With PBE, we obtain for Fe4LaSb12 in Im-3 an atomic volume of 22.8 Å³ per atom.

Experiment gives PbSrO3 (Pnma) a volume of 14.54 Å³/atom (diffraction). With HSEsol, we obtain for orthorhombic PbSrO3 in Pnma an atomic volume of 14.2 Å³ per atom.

As measured, NbI5 (P-1) has a volume of 37.95 Å³/atom (diffraction). With vdW-DF2, we obtain for NbI5 in P-1 an atomic volume of 43.8 Å³ per atom.

When MoMgO4 (C2/m) is measured, the volume is 13.23 Å³/atom (293 K, diffraction). With BEEF-vdW, we obtain for beta-MoMgO4 in C2/m an atomic volume of 14.1 Å³ per atom.

Measurements on SnPtMn (F-43m) find a volume of 20.47 Å³/atom (diffraction). Calculations on half-Heusler SnPtMn in F-43m with PBE0 yield an atomic volume of 20.4 Å³ per atom.

In experiments on Cs5P5Se12 (P-4), the volume is 33.46 Å³/atom (292 K, diffraction). With SCAN, we obtain for Cs5P5Se12 in P-4 an atomic volume of 34.4 Å³ per atom.

With rVV10, we obtain for spinel Cr2HgSe4 an atomic volume of 23.5 Å³ per atom.

As measured, HoRh (Pm-3m) has a volume of 19.44 Å³/atom (diffraction). Calculations on HoRh in Pm-3m with r2SCAN yield an atomic volume of 19.3 Å³ per atom.

Measurements on GaCuSe2 (I-42d) find a volume of 21.76 Å³/atom (293 K, diffraction). Calculations on chalcopyrite GaCuSe2 with optB86b-vdW yield an atomic volume of 22.2 Å³ per atom.

In experiments on RbBO2 (R-3c), the volume is 16.12 Å³/atom (293 K, diffraction). Calculations on RbBO2 in R-3c with PBEsol yield an atomic volume of 16.0 Å³ per atom.

Measurements on Tl3AsS4 (Pnma) find a volume of 27.39 Å³/atom (diffraction). With BLYP, we obtain for Tl3AsS4 fangite (remark: it relaxed far from the starting structure) an atomic volume of 36.0 Å³ per atom.

With LDA, we obtain for rock-salt ThC an atomic volume of 18.2 Å³ per atom.

As measured, BeAlSiO5H (P21/c) has a volume of 8.67 Å³/atom (diffraction). Calculations on euclase (BeAlSiO5H) with BEEF-vdW yield an atomic volume of 9.0 Å³ per atom.

As measured, ZnY2BaO5 (Pnma) has a volume of 13.81 Å³/atom (diffraction). Calculations on ZnY2BaO5 in Pnma with HSE06+D3 yield an atomic volume of 13.4 Å³ per atom.

Measurements on BaCO3 (Pnma) find a volume of 15.23 Å³/atom (298 K, diffraction). With r²SCAN+D4, we obtain for orthorhombic BaCO3 in Pnma an atomic volume of 15.1 Å³ per atom.

As measured, HgF2 (Fm-3m) has a volume of 14.17 Å³/atom (diffraction). With PBEsol, we obtain for fluorite-type HgF2 an atomic volume of 14.2 Å³ per atom.

With r²SCANh, we obtain for C15 YFe2 in Fd-3m an atomic volume of 17.4 Å³ per atom.

In experiments on FeNi3 (Pm-3m), the volume is 11.14 Å³/atom (diffraction). Calculations on L12 FeNi3 in Pm-3m with r²SCAN+D3 yield an atomic volume of 10.7 Å³ per atom.

As measured, LaSe (Fm-3m) has a volume of 27.60 Å³/atom (diffraction). Calculations on rock-salt LaSe with r2SCAN yield an atomic volume of 28.5 Å³ per atom.

Measurements on Rb2Zn3Se4O12 (P21/c) find a volume of 17.32 Å³/atom (293 K, diffraction). With LDA, we obtain for Rb2Zn3Se4O12 in P2_1/c an atomic volume of 16.1 Å³ per atom.

In the lab, YB2 (P6/mmm) shows a volume of 12.12 Å³/atom (diffraction). Calculations on AlB2-type YB2 in P6/mmm with vdW-DF2 yield an atomic volume of 12.5 Å³ per atom.

Calculations on N6H24Sb4S3O12F12 in P3 with r²SCAN+D4 yield an atomic volume of 10.1 Å³ per atom.

Experiment gives SnCu3 (Cmcm) a volume of 14.27 Å³/atom (293 K, diffraction). Calculations on long-period superstructure epsilon-SnCu3 with vdW-DF3-opt2 yield an atomic volume of 14.3 Å³ per atom.

As measured, VCuRb2S4 (Fddd) has a volume of 26.55 Å³/atom (293 K, diffraction). With revTPSS, we obtain for VCuRb2S4 in Fddd an atomic volume of 27.2 Å³ per atom.